Benchmark for NaBaSbSe3 (P21/c)

### Volume
| source | value | notes |
|---|---|---|
| experiment | 30.18 Å³/atom | 296 K, diffraction |
| HSE06 | 30.9 Å³/atom | calculated |
| r²SCAN+rVV10 | 30.09 Å³/atom | calculated |
| r²SCANh | 30.82 Å³/atom | calculated |